Task: estimate the DFT (PBEsol) result for triclinic Mg5ZnTe2SSe3 [P1, #1].
Answer: average volume per atom 26.9 Å^3/atom

Task: estimate the PET-OMat-S (machine-learned potential) result for trigonal SrZnCu2As2 [P-3m1, #164].
Answer: average volume per atom 18.7 Å^3/atom

Q: What does r2SCAN+D3(BJ) give for orthorhombic As2Se3 [Pnma, #62]?
A: The average volume per atom is 24.8 Å^3/atom.
Measurements on As2Se3 (P21/c) find a volume of 25.62 Å³/atom (diffraction).

Q: What does DFT (r2SCAN) give for rhombohedral Ba2MgN6C6O6 [R-3, #148]?
A: The average volume per atom is 11.4 Å^3/atom.
In experiments on it, the volume is 11.37 Å³/atom (153 K, diffraction).

Q: What does PET-OMat-S (machine-learned potential) give for orthorhombic InGaAsSb [Pmn21, #31]?
A: The average volume per atom is 29.7 Å^3/atom.

Task: estimate the hybrid DFT (HSE06) result for zinc-blende SrO [F-43m, #216].
Answer: average volume per atom 21.8 Å^3/atom
As measured, SrO (Fm-3m) has a volume of 17.01 Å³/atom (diffraction).

Task: estimate the DFT (PBEsol) result for tetragonal In2AlAsSb2 [I-4m2, #119] ((001) in-plane biaxial strain of +4.5%).
Answer: average volume per atom 31.8 Å^3/atom

Q: What does hybrid DFT (HSE06) give for orthorhombic La2Ni8SiGe [Immm, #71]?
A: The average volume per atom is 14.3 Å^3/atom.

Q: What does HISS give for orthorhombic Ca2Sn3 [Immm, #71]?
A: The average volume per atom is 29.7 Å^3/atom.

Q: What does PET-MAD-S 1.6 (machine-learned potential) give for trigonal Ba2CaSb2 [P-3m1, #164]?
A: The average volume per atom is 41.2 Å^3/atom.

Q: What does PET-MAD-S 1.6 (machine-learned potential) give for orthorhombic K2CaH3F [Immm, #71]?
A: The average volume per atom is 19.5 Å^3/atom.

Q: What does PET-MAD-S 1.6+D3(BJ) (machine-learned potential) give for Sr2Ag2PAs [P-6m2] (at 1 GPa)?
A: The average volume per atom is 23.1 Å^3/atom.

Q: What does DFT (LDA) give for rhombohedral Rb2InLaI6 [R3, #146] (under an applied pressure of 1 GPa)?
A: The average volume per atom is 41.9 Å^3/atom.

Q: What does GFN1-xTB (tight binding) give for monoclinic ordered Ge0.75Si0.25 [C2/m, #12]?
A: The average volume per atom is 23.7 Å^3/atom.

Q: What does DFT (r2SCAN) give for orthorhombic Ga3AlPAs3 [Pmm2, #25]?
A: The average volume per atom is 22.1 Å^3/atom.

Q: What does PBEsol+D3 give for orthorhombic SbH [Aem2, #39]?
A: The average volume per atom is 18.9 Å^3/atom.

Q: What does WC give for trigonal ZnCd5Se6 [P31m, #157]?
A: The average volume per atom is 27.4 Å^3/atom.

Q: What does DFT (PBEsol) give for Mn4Fe2Si5Ge [Imm2]?
A: The average volume per atom is 13.3 Å^3/atom.

Q: What does DFT (LDA) give for cubic NiPd3In8 [Pm-3m, #221]?
A: The average volume per atom is 20.2 Å^3/atom.

Q: What does PET-OMat-S (machine-learned potential) give for WC-type NbN?
A: The average volume per atom is 11.1 Å^3/atom.
In experiments on NbN (P-6m2), the volume is 10.44 Å³/atom (diffraction).

Q: What does MACE-MPA-0 (machine-learned potential) give for tetragonal HfPt2Cu [P4/mmm, #123]?
A: The average volume per atom is 15.5 Å^3/atom.

Q: What does DFT (LDA) give for cubic diamond (C) ((110) in-plane biaxial strain of -3%)?
A: The average volume per atom is 5.2 Å^3/atom.
When unstrained C (Fd-3m) is measured, the volume is 5.67 Å³/atom (diffraction).

Q: What does DFT (r2SCAN) give for rhombohedral Pd4Ag3Au [R-3m, #166]?
A: The average volume per atom is 16.0 Å^3/atom.

Q: What does DFT (PBEsol) give for monoclinic SnPbCd2SeTe3 [Pm, #6]?
A: The average volume per atom is 33.0 Å^3/atom.

Task: estimate the PET-OMat-S (machine-learned potential) result for trigonal B3P2Sb [P3m1, #156] ((0001) in-plane biaxial strain of +0.5%).
Answer: average volume per atom 14.0 Å^3/atom

Task: estimate the hybrid DFT (HSE06) result for InGaAlVAs4 [Pm].
Answer: average volume per atom 24.5 Å^3/atom

Q: What does DFT (r2SCAN) give for tetragonal Hg4SSeTe2 [I-42m, #121] (+2.4% [110] uniaxial strain)?
A: The average volume per atom is 31.7 Å^3/atom.

Task: estimate the DFT (PBEsol) result for MnFe2Si [Fm-3m] (-0.8% biaxial strain in the (110) plane).
Answer: average volume per atom 10.4 Å^3/atom
When unstrained MnFe2Si (Fm-3m) is measured, the volume is 10.92 Å³/atom (diffraction).

Q: What does DFT (PBEsol) give for tetragonal Y2SiAlC [P4/mmm, #123]?
A: The average volume per atom is 18.4 Å^3/atom.

Task: estimate the DFT (r2SCAN) result for HfPt8 [I4/mmm].
Answer: average volume per atom 15.6 Å^3/atom

Q: What does DFT (PBEsol) give for tetragonal Mg2CuGaSe4 [I-42m, #121]?
A: The average volume per atom is 23.7 Å^3/atom.

Q: What does MACE-MPA-0 (machine-learned potential) give for trigonal La3As2P [P-3m1, #164]?
A: The average volume per atom is 29.1 Å^3/atom.